First-principles data

AuNi2In2 (space group #107); LDA (remark: doubtful: it includes the strain energy of another functional's geometry); ΔEf: 0.0 eV atom⁻¹
Ti8NiCu3 (space group #123); r²SCAN; ΔEf: -0.2 eV atom⁻¹
TaRu2 (space group P6422); PET-MAD-S 1.6 (machine-learned potential); ΔEf: -0.1 eV atom⁻¹
CsTlHg2Sb2 (space group P-3m1); PBEsol+D3(BJ) (remark: doubtful: it includes the strain energy of another functional's geometry); ΔEf: -0.1 eV atom⁻¹
Cu2TlSe2 (space group #139); AM05 (remark: doubtful: it includes the strain energy of another functional's geometry); ΔEf: -0.2 eV atom⁻¹; vs experimental value: formation enthalpy = -118.6 kJ/mol (298 K, EMF of cells with a Cu+ solid electrolyte)
Nb6AlSnC2 (space group #225); SOGGA; ΔEf: -0.2 eV atom⁻¹
MgIn2Se2Te2 (space group #5); r²SCAN; ΔEf: -0.8 eV atom⁻¹
Mg2NiAu3Zn10 (space group Cm); PET-OMat-S (machine-learned potential); ΔEf: -0.2 eV atom⁻¹
GaAl7P2As6 (space group Pm); HSE06; ΔEf: -0.6 eV atom⁻¹
Nb3Mo3PbGe (space group #146); r²SCAN; ΔEf: -0.1 eV atom⁻¹
Ti5Cd2 (space group #12); PET-OMat-S (machine-learned potential); ΔEf: 0.0 eV atom⁻¹
Sc3Fe2Cu (space group #123); r²SCAN; ΔEf: 0.0 eV atom⁻¹
Sr2AgAuBi2 (space group #115); PBEsol; ΔEf: -0.6 eV atom⁻¹
Ir4Al5Ge (space group Cmmm); PET-OMAD-S (machine-learned potential); ΔEf: -0.6 eV atom⁻¹
ordered Hf0.25Ti0.75S2 (space group #166); rev-vdW-DF2; ΔEf: -1.5 eV atom⁻¹
ordered LuIn0.5Ga0.5 (space group #123); r²SCAN; ΔEf: -0.5 eV atom⁻¹
Tl2TeO2F4 (space group #87); PBEsol; ΔEf: -1.6 eV atom⁻¹
V2PdLi (space group #123); PET-OMat-S (machine-learned potential); ΔEf: 0.1 eV atom⁻¹
NaCuC2 (space group #123); RPA@r²SCAN; ΔEf: 0.2 eV atom⁻¹
T′-La2CuO4 (space group I4/mmm); MACE-MPA-0 (machine-learned potential); ΔEf: -2.8 eV atom⁻¹
Ca6Cd2N (space group #225); PET-OMat-S (machine-learned potential); ΔEf: -0.4 eV atom⁻¹
Ag2Tl (space group Cmcm); r²SCAN; ΔEf: 0.1 eV atom⁻¹
RbIBr2 (space group #166); PBEsol+D3; ΔEf: -1.4 eV atom⁻¹
Ca2ScBiO6 (space group Fm-3m); TM; ΔEf: -2.4 eV atom⁻¹
Hf2ZrSe5Te (space group #156); LDA (remark: doubtful: it includes the strain energy of another functional's geometry); ΔEf: -1.3 eV atom⁻¹
Ga5AlN3P3 (space group Cm); optPBE-vdW (remark: doubtful: it includes the strain energy of another functional's geometry); ΔEf: -0.4 eV atom⁻¹
Bi3CrNbO9 (space group P21); PBE+U; ΔEf: -2.1 eV atom⁻¹
C6H8B2O4 (space group #2); r²SCAN+D3(BJ); ΔEf: -0.8 eV atom⁻¹
CsKPH5 (space group Cm); SCAN; ΔEf: -0.1 eV atom⁻¹
MgSnN2 (space group #8); RPA@r²SCAN; ΔEf: -0.4 eV atom⁻¹
Mo2Sb3 (space group #167); OFR2 (remark: doubtful: it includes the strain energy of another functional's geometry); ΔEf: 0.2 eV atom⁻¹
Ba3SiS (space group Imma); PBEsol; ΔEf: -1.0 eV atom⁻¹